Simulation summary

compound; symmetry; system; method; remark; result; experiment
MnZrO3; R3c, No. 161; -; rigid-ion Morse (force field); -; "G_VRH 93.06 GPa; aggregate Young's modulus Y (VRH) 237.5 GPa; Poisson's ratio νH in the Hill approximation 0.276; longitudinal wave velocity of the polycrystalline aggregate 7.591 km s⁻¹; transverse wave speed cT in a polycrystalline solid 4.223 km s⁻¹; Debye temperature from elastic constants 605.6 K"; -
Pd3Au3In2; Pmmm, No. 47; under uniaxial strain of -1.5% in the [001] direction; MACE-MPA-0 (machine-learned potential); -; "E_strained − E_unstrained 0.737 meV per atom; tension-positive uniaxial stress -0.870 GPa"; -
ScSb3Se4Te2; Cm, No. 8; under uniaxial strain of -1% in the [010] direction; r2SCAN+rVV10; -; orientationally averaged effective hole mass (harmonic average) 0.606 mₑ; -
SnGe2SiO8; Cmmm, No. 65; -; LDA; doubtful: it includes the strain energy of another functional's geometry; enthalpy of formation -2.24 eV/atom; -
B19 TiAu; Pmma, No. 51; under uniaxial strain of -0.75% in the [010] direction; PBEsol; -; atomic volume 16.2 Å³ per atom; unstrained TiAu (Pm-3m): volume 17.23 Å³/atom (diffraction)
ZnNi5; P-62m, No. 189; -; PET-OMat-S (machine-learned potential); without LO-TO splitting; highest-frequency Γ mode without LO–TO splitting 283 cm-1; -
ordered In0.5Ga0.5Bi; I-42d, No. 122; +2.4% (001) biaxial strain; PET-OMAD-S (machine-learned potential); -; atomic volume 35.2 Å³ per atom; -
Ga4Al3P2As5; Imm2; at 3 GPa; r2SCAN; -; atomic volume 21.3 Å³ per atom; -